According to DFT (PBEsol), Ge₃Si₇ in R3m, #160 (+1.6% (010) biaxial strain) has a calculated bandgap energy of 0.19 eV. Experiment gives Si0.7Ge0.3 (alloy, amorphous) an optical gap of 1.5 eV (film, hydrogenated (a-SiGe:H), Tauc plot). According to DFT (PBE), B1 YP has a mass per unit volume of 4.378 g/cc, a mean distance to the closest neighbouring atom of 2.833 angstrom, an a-axis length of 5.666 angstrom and an average of the 6 shortest interatomic distances from the P site of 2.833 angstrom. Experimentally, it has a density of 4.32 g/cm³ (X-ray) and a = 5.661 Å (X-ray diffraction). At the revPBE+D3(BJ) level, InAlAsSb in Pmm2 shows a calculated bandgap energy of 0.37 eV. According to DFT (PBEsol), SrMnSbF in P4/nmm (+1.5% biaxial strain in the (001) plane) has a maximum local spin moment of 3.550 μ_B, a strain-induced change in total energy of 1.957 meV/atom and a mean in-plane stress (negative in compression) of 1.060 GPa.